Crystal  Symmetry  System  Method  Result  experiment
InGaAlP3  P3m1, no. 156  +1% biaxial strain in the (0001) plane  HSE06@PBE  theoretical E_gap 1.85 eV  -
Mg2SSe  P-4m2  -  HSE06@PBE  theoretical E_gap 3.67 eV  -
2H-NbS2  P63/mmc  at 2 GPa  PBE+D3(BJ)  a 3.282 angstrom; unit-cell parameter c 11.61 angstrom; ρ 4.814 g/cm^3; average nearest-neighbour interatomic distance 2.456 angstrom; minimum distance from S to its nearest neighbors 2.456 angstrom; longest S–neighbour distance in the first coordination sphere 2.456 angstrom  NbS2 (P63/mmc) at ambient pressure: a = 3.33, c = 11.95 Å (X-ray diffraction); NbS2 (hexagonal, P63/mmc) at ambient pressure: density 4.41 g/cm³
PbAl2TiO6  P-3m1, no. 164  -  DFT (PBE)  atomic volume 11.6 Å³ per atom  -